C6H19N7O4 (P-1): theory against experiment

Volume: measured: 9.58 Å³/atom (150 K, diffraction) | calculated: r²SCAN+rVV10 8.83 Å³/atom